First-principles data

Measurements on ZnSiN2 (Pna21) find a = 5.246, b = 6.28, c = 5.022 Å (powder XRD, on the paper's own axes). DFT-PBE gives orthorhombic ZnSiN2 (Pna21) a cell length a of 5.283 angstrom, a unit cell dimension b of 6.310 angstrom, a length of lattice vector c of 5.073 angstrom, a density ρ of 4.772 g/cm³, an avg. NN distance r_NN of 1.828 angstrom and a shortest Zn nearest-neighbor distance of 2.052 angstrom.
DFT-r2SCAN predicts that CdMg4O5 (I-4m2) has a cell length a of 3.286 angstrom, a length of lattice vector c of 23.43 angstrom, a density ρ of 3.801 g/cm³, an avg. NN distance r_NN of 1.997 angstrom, a shortest center-to-vertex distance in the Mg coordination polyhedron of 1.969 angstrom and a longest Mg–X distance (X = first-shell neighbor) of 1.982 angstrom.
rev-vdW-DF2 gives NiBrI (R3m, No. 160) ((0001) plane strained biaxially by +4.5%) a cell length a of 3.968 angstrom, a length of lattice vector c of 17.82 angstrom, a density ρ of 5.444 g/cm³, an avg. NN distance r_NN of 2.673 angstrom, a shortest center-to-vertex distance in the Ni coordination polyhedron of 2.653 angstrom and a longest Ni–X distance (X = first-shell neighbor) of 2.715 angstrom.
DFT-PBE predicts that Fe₄Co₃Ni (P4/mmm, No. 123) has a cell length a of 4.024 angstrom, a length of lattice vector c of 5.674 angstrom, a density ρ of 8.292 g/cm³ and an avg. NN distance r_NN of 2.458 angstrom.
DFT-PBEsol predicts that Ta₂W₃ (Fmmm, No. 69) ((010) plane strained biaxially by -1.2%) has a cell length a of 3.150 angstrom, a unit cell dimension b of 4.610 angstrom, a length of lattice vector c of 22.25 angstrom, a density ρ of 18.78 g/cm³, an avg. NN distance r_NN of 2.708 angstrom and a shortest center-to-vertex distance in the Ta coordination polyhedron of 2.736 angstrom.
DFT-PBEsol predicts that SnSi3C2Ge2 (Cm) has a cell length a of 11.90 angstrom, a unit cell dimension b of 3.578 angstrom, a length of lattice vector c of 6.313 angstrom, a density ρ of 4.653 g/cm³, an avg. NN distance r_NN of 2.069 angstrom and a conventional unit-cell parameter β of 98.78 degrees.
DFT (LDA) predicts that HfTaNb2N4 (Pmm2) (-1% biaxial strain in the (001) plane) has a cell length a of 2.945 angstrom, a unit cell dimension b of 5.411 angstrom, a length of lattice vector c of 5.192 angstrom, a density ρ of 12.07 g/cm³, an avg. NN distance r_NN of 2.170 angstrom and a shortest center-to-vertex distance in the Nb coordination polyhedron of 2.174 angstrom.
DFT-PBEsol gives Fe3Co2Ni7 (P-4m2) (+2.4% biaxial strain in the (001) plane) a cell length a of 3.585 angstrom, a length of lattice vector c of 10.06 angstrom, a density ρ of 8.944 g/cm³, an avg. NN distance r_NN of 2.446 angstrom, a shortest center-to-vertex distance in the Co coordination polyhedron of 2.440 angstrom and a longest Co–X distance (X = first-shell neighbor) of 2.535 angstrom.
DFT-PBEsol gives Ag₄CuNiSn₂ (Pm, No. 6) ((010) plane strained biaxially by -2.4%) a cell length a of 4.836 angstrom, a unit cell dimension b of 4.669 angstrom, a length of lattice vector c of 5.716 angstrom, a density ρ of 10.18 g/cm³, an avg. NN distance r_NN of 2.741 angstrom and a shortest center-to-vertex distance in the Sn coordination polyhedron of 2.725 angstrom.
DFT-PBE gives EuSrO2 (P2/m) (+2.4% uniaxial strain along [001]) a cell length a of 6.268 angstrom, a unit cell dimension b of 3.603 angstrom, a length of lattice vector c of 9.094 angstrom, a density ρ of 6.587 g/cm³, an avg. NN distance r_NN of 2.556 angstrom and a shortest center-to-vertex distance in the O coordination polyhedron of 2.540 angstrom.
Experiment gives GeO2 (P3121) a = 4.972, c = 5.648 Å (quartz type) and a density of 4.228 g/cm³ (α-quartz type, 298 K). DFT-PBE gives α-quartz GeO₂ a cell length a of 5.089 angstrom, a length of lattice vector c of 5.766 angstrom, a density ρ of 4.031 g/cm³, an avg. NN distance r_NN of 1.766 angstrom and a shortest Ge nearest-neighbor distance of 1.766 angstrom.
DFT-PBEsol predicts that GeBi₂S₂Te₂ (I4̄m2, No. 119) (pressurized to 6 GPa) has a cell length a of 5.725 angstrom, a length of lattice vector c of 10.51 angstrom, a density ρ of 7.806 g/cm³, an avg. NN distance r_NN of 2.713 angstrom, a shortest center-to-vertex distance in the Te coordination polyhedron of 2.910 angstrom and a longest Te–X distance (X = first-shell neighbor) of 3.151 angstrom.
DFT-PBEsol predicts that K₃W₄O₁₂ (Im3̄m, No. 229) has a cell length a of 7.772 angstrom, a density ρ of 7.389 g/cm³, an avg. NN distance r_NN of 2.068 angstrom, a shortest center-to-vertex distance in the O coordination polyhedron of 1.943 angstrom and a longest O–X distance (X = first-shell neighbor) of 1.943 angstrom.
DFT-PBE gives ordered Cd₀.₅Zn₀.₅Se₀.₅Te₀.₅ (P3m1, No. 156) ((112̄0) plane strained biaxially by +2.25%) a cell length a of 4.416 angstrom, a length of lattice vector c of 7.311 angstrom, a density ρ of 5.276 g/cm³, an avg. NN distance r_NN of 2.604 angstrom, a shortest center-to-vertex distance in the Zn coordination polyhedron of 2.517 angstrom and a longest Zn–X distance (X = first-shell neighbor) of 2.709 angstrom.
PBE+U gives RbMnInF₆ (Imma, No. 74) a cell length a of 7.663 angstrom, a unit cell dimension b of 7.975 angstrom and a length of lattice vector c of 11.20 angstrom.
DFT-PBE gives NiHfO₃ (R3̄, No. 148) a cell length a of 5.341 angstrom, a length of lattice vector c of 13.99 angstrom, a density ρ of 8.222 g/cm³ and an avg. NN distance r_NN of 2.051 angstrom.
DFT-PBEsol gives Zr₂CoNiSi₄ (Pm, No. 6) ((001) plane strained biaxially by -0.75%) a cell length a of 5.148 angstrom, a unit cell dimension b of 3.664 angstrom, a length of lattice vector c of 6.145 angstrom, a density ρ of 5.912 g/cm³, an avg. NN distance r_NN of 2.384 angstrom and a shortest center-to-vertex distance in the Ni coordination polyhedron of 2.277 angstrom.
DFT-PBE predicts that a sheet of Bi2InSbTe6 has a cell length a of 4.366 angstrom, a unit cell dimension b of 7.554 angstrom, an avg. NN distance r_NN of 3.023 angstrom, a height difference Δz between the highest and lowest atoms of 7.458 angstrom, a shortest center-to-vertex distance in the Bi coordination polyhedron of 3.022 angstrom and a longest Bi–X distance (X = first-shell neighbor) of 3.293 angstrom.
PBE+D3(BJ) gives WSeTe (P6₃mc, No. 186) a cell length a of 3.387 angstrom, a length of lattice vector c of 13.24 angstrom, a density ρ of 9.858 g/cm³, an avg. NN distance r_NN of 2.603 angstrom, a shortest center-to-vertex distance in the W coordination polyhedron of 2.545 angstrom and a longest W–X distance (X = first-shell neighbor) of 2.717 angstrom.
DFT-PBEsol predicts that ordered GaP₀.₈As₀.₂ (R3m, No. 160) (pressurized to 1 GPa) has a cell length a of 3.864 angstrom, a length of lattice vector c of 47.32 angstrom, a density ρ of 4.456 g/cm³, an avg. NN distance r_NN of 2.354 angstrom, a shortest center-to-vertex distance in the As coordination polyhedron of 2.396 angstrom and a longest As–X distance (X = first-shell neighbor) of 2.434 angstrom.
DFT-PBE predicts that ordered Ga₀.₄Al₀.₆As (R3m, No. 160) ((101̄0) plane strained biaxially by -4.5%) has a cell length a of 4.106 angstrom, a length of lattice vector c of 47.44 angstrom, a density ρ of 4.454 g/cm³, an avg. NN distance r_NN of 2.415 angstrom, a shortest center-to-vertex distance in the Al coordination polyhedron of 2.410 angstrom and a longest Al–X distance (X = first-shell neighbor) of 2.468 angstrom.
DFT-PBE predicts that Cu₃NbP₂Cl₂ (Fmm2, No. 42) (pressurized to 3 GPa) has a cell length a of 7.000 angstrom, a unit cell dimension b of 8.227 angstrom, a length of lattice vector c of 10.82 angstrom, a density ρ of 4.440 g/cm³, an avg. NN distance r_NN of 2.272 angstrom and an average Nb-site bond length (2 nearest neighbors) of 2.305 angstrom.
DFT-PBE gives TmMn₅Ga₇ (Imm2, No. 44) a cell length a of 5.154 angstrom, a unit cell dimension b of 8.644 angstrom and a length of lattice vector c of 8.689 angstrom.
DFT-r2SCAN gives ordered PbSnSe₁.₅S₀.₅ (I4/mmm, No. 139) (pressurized to 1 GPa) a cell length a of 6.017 angstrom, a length of lattice vector c of 12.04 angstrom, a density ρ of 7.014 g/cm³ and an avg. NN distance r_NN of 2.980 angstrom.
DFT-PBE gives SrFe₂Sn₉ (P6/mmm, No. 191) a cell length a of 9.119 angstrom and a length of lattice vector c of 4.369 angstrom.
PBE+D3(BJ) gives ordered WS₀.₇₅Se₁.₂₅ (Cm, No. 8) ((100) plane strained biaxially by -1.5%) a cell length a of 25.84 angstrom, a unit cell dimension b of 3.183 angstrom, a length of lattice vector c of 5.512 angstrom, a density ρ of 9.196 g/cm³, an avg. NN distance r_NN of 2.453 angstrom and a shortest center-to-vertex distance in the Se coordination polyhedron of 2.521 angstrom.
PBE+U gives Sr₂InCrO₅ (Ima2, No. 46) a cell length a of 16.20 angstrom, a unit cell dimension b of 5.770 angstrom and a length of lattice vector c of 5.617 angstrom.
DFT-PBE predicts that CdInAlO₄ (Imma, No. 74) ((001) plane strained biaxially by +3%) has a cell length a of 6.264 angstrom, a unit cell dimension b of 6.615 angstrom, a length of lattice vector c of 8.646 angstrom, a density ρ of 5.900 g/cm³, an avg. NN distance r_NN of 2.029 angstrom and a shortest center-to-vertex distance in the O coordination polyhedron of 1.915 angstrom.
In experiments on unstrained Nb5N6 (P63/mcm), a = 5.193, c = 10.38 Å (diffraction). DFT-r2SCAN gives Nb5N6 (P63/mcm) (+2% biaxial strain in the (11-20) plane) a cell length a of 5.271 angstrom, a length of lattice vector c of 10.61 angstrom, a density ρ of 7.254 g/cm³, an avg. NN distance r_NN of 2.152 angstrom, a shortest center-to-vertex distance in the Nb coordination polyhedron of 2.135 angstrom and a longest Nb–X distance (X = first-shell neighbor) of 2.227 angstrom.
In the lab, BaPb (Cmcm) shows a = 5.29, b = 12.6, c = 4.78 Å (on the paper's own axes). DFT-PBEsol predicts that BaPb (Cmcm, No. 63) ((001) plane strained biaxially by -1.6%) has a cell length a of 5.223 angstrom, a unit cell dimension b of 12.47 angstrom, a length of lattice vector c of 4.845 angstrom, a density ρ of 7.253 g/cm³, an avg. NN distance r_NN of 3.351 angstrom and a shortest center-to-vertex distance in the Pb coordination polyhedron of 3.112 angstrom.
DFT-PBE gives Fe₅NiO₈ (R3̄m, No. 166) (remark: not the ground state) a cell length a of 5.960 angstrom, a length of lattice vector c of 14.67 angstrom, a density ρ of 5.144 g/cm³, an avg. NN distance r_NN of 1.961 angstrom, a shortest center-to-vertex distance in the Fe coordination polyhedron of 1.917 angstrom and a longest Fe–X distance (X = first-shell neighbor) of 2.068 angstrom.
DFT-PBE gives SnSi₅C₆ (R3, No. 146) (ε_[11̄00] = -2.25%, uniaxial) a cell length a of 5.418 angstrom, a length of lattice vector c of 15.67 angstrom, a density ρ of 4.085 g/cm³, an avg. NN distance r_NN of 1.904 angstrom, a shortest center-to-vertex distance in the Si coordination polyhedron of 1.857 angstrom and a longest Si–X distance (X = first-shell neighbor) of 1.979 angstrom.